TlInTe5 (space group I-4, no. 82), neutral interstitial hydrogen atom, 28-atom supercell, elemental reference states
functional: LAK
remark: doubtful: it includes the strain energy of another functional's geometry
formation energy: 0.9 eV

löllingite-type RuAs2
functional: GGA-PBE
remark: doubtful: it includes the strain energy of another functional's geometry
formation energy per atom: -0.4 eV/atom

MoSSe (space group R3m), Cl substituting for S, under -3% of biaxial strain in the (0001) plane (on the ordered crystal's own axes), 25% Cl
functional: PBE+D3(BJ)
lattice parameter a: 3.120 Å
unit-cell edge length c: 18.96 Å
average of the 3 shortest interatomic distances from the doping site: 2.462 Å
ΔV/V (per-atom volumes): 1.235 %

kesterite Ag2ZnSiSe4
functional: MACE-MPA-0 (machine-learned potential)
bulk modulus B_0: 49 GPa

AuCdSn2, slab model of the (10-10) surface, thickness ≈ 12 Å, indices referred to the ordered cell, Sb substituted for the outermost Sn
functional: LDA
remark: doubtful
DOS within ~0.2 eV of E_F: 0.439 states/eV per atom

hcp Li (space group P63/mmc, no. 194), substitutional tungsten atom, substitution level 1/48
functional: TPSS
DOS within ~0.4 eV of E_F: 0.509 states/eV per atom

In3AlO6 (space group R3)
functional: GGA-PBEsol
V/N: 12 Å³ per atom

CoAuZn2 (space group P4/mmm, no. 123), (110) facet, t_film = 4.4 Å
functional: GGA-PBE
highest spin moment of any atom: 1.500 μ_B

Nb2O5 (space group Pmmn), Cl substituting for O (next to 2 Nb), 5% Cl
functional: GGA-PBEsol
lattice parameter a: 3.845 Å
b: 13.44 Å
unit-cell edge length c: 3.848 Å
average of the 2 shortest interatomic distances from the doping site: 2.423 Å
ΔV/V (per-atom volumes): 2.149 %

zinc-blende ZnS (space group F-43m, no. 216), (110) facet, t_film = 11.6 Å
functional: HSE06@PBE
ionization potential (IP): 6.9 eV
lab value: ionisation energy 7.5 eV ((110) face, photoemission)

LaBC (space group I4mm), Lu substituting for La, 1 in 8
functional: LAK
DOS within ~0.4 eV of E_F: 0.138 states/eV per atom

LaNiBN (space group P4/nmm), F substituting for N, 25% F
functional: GGA-PBE
lattice parameter a: 3.706 Å
unit-cell edge length c: 7.825 Å
mean distance between the dopant and the closest atom: 2.411 Å
ΔV/V (per-atom volumes): 2.520 %